DFT results

Compound & Space group & System & measured & Method & Remark & Result \\
\hline
monoclinic Sn2Pb2Si4C5Ge3 & Pm & - & - & r²SCAN+SOC & doubtful: it includes the strain energy of another functional's geometry & formation enthalpy 0.57 eV atom⁻¹ \\
beta-trisilicon tetranitride & - & Se_N defect (site 1 of 2), 1/16 substitution & - & optB86b-vdW & doubtful & net magnetic moment of the simulation cell (spin only) 0.944 μB \\
gamma-molybdenum monocarbide(11-20) surface & - & 8.7-Å-thick slab & - & PBEsol & - & D(E) averaged from about 0.2 eV below to about 0.2 eV above EF 0.466 states/eV per atom \\
cubic titanium(IV) carbide & - & Mn_Ti defect, 1/16 substitution & - & PBEsol & - & a-axis lattice constant 4.278 Å; avg. dopant–NN distance (6 neighbors) 2.107 Å; ΔV_atom/V_atom -1.038 % \\
monoclinic Ge3HfSi2N8 & C2 & - & - & LAK & doubtful: it includes the strain energy of another functional's geometry & mixing energy relative to Ge3Si3N8 and Ge3Hf3N8 in the C2 structure 29.78 meV/atom \\
cubic Ti2MoAl(110) surface & Fm-3m & 8.9-Å-thick slab & - & MACE-MPA-0 (machine-learned potential) & - & surface energy per unit area 1.96 J m-2 \\
2H-WSSe & - & 2D slab, 3 monolayers & WSSe (alloy, P63/mmc): optical gap = 1.77 eV (1 layer, micro-photoluminescence peak) & HSE06@PBE & - & calculated min. direct gap 0.944 eV \\
monoclinic WMo2Ni2(100) surface & C2/m & 11.9-Å-thick slab & - & PBE & - & D(E) averaged from about 0.2 eV below to about 0.2 eV above EF 0.899 states/eV per atom \\
4H-zinc monosulfide(11-20) surface & - & 5.7-Å-thick slab & bulk ZnS (4H, P63mc): band gap = 3.85 eV & PBE0 & - & calculated bandgap energy 4.60 eV \\
hexagonal WMoO4 & P-6m2 & - & - & PBEsol & - & calculated largest energy gap near the Fermi level 0.422 eV; calculated occupied-unoccupied gap 0.422 eV \\
hexagonal lanthanum trichloride & - & V_Cl× defect, calculated in a cell of 24 atoms & undoped LaCl3 (P63/m): band gap = 7.0 eV & HSE06@PBE & - & calculated largest energy gap near the Fermi level 4.800 eV; calculated occupied-unoccupied gap 1.824 eV; net magnetic moment of the simulation cell (spin only) 1 μB; largest atomic spin magnetic moment 0.098 μB \\
hexagonal tantalum(IV) selenide (TaSe2) & P6_3/mmc & 2D slab, 5 monolayers & - & optB88-vdW & - & cleaving energy 0.42 J m-2 \\
Hf4Zr3Al & P-6m2 & - & - & SevenNet-0 (machine-learned potential) & - & formation enthalpy -0.11 eV atom⁻¹ \\
orthorhombic TiTaN(100) surface & Cmmm & 14.0-Å-thick slab & - & PBE & - & surface energy per unit area 2.25 J m-2 \\
cubic AuCd3(111) surface & Pm-3m & 7.4-Å-thick slab & - & PBEsol & - & mean nearest-neighbour distance 2.971 Å; distance between the top and bottom atomic planes of the slab 5.264 Å; shortest interatomic distance d_min 2.959 Å \\
monoclinic Pb3Sn2Se2S3 & C2/m & - & - & LDA & - & V/N 24.9 A^3/atom \\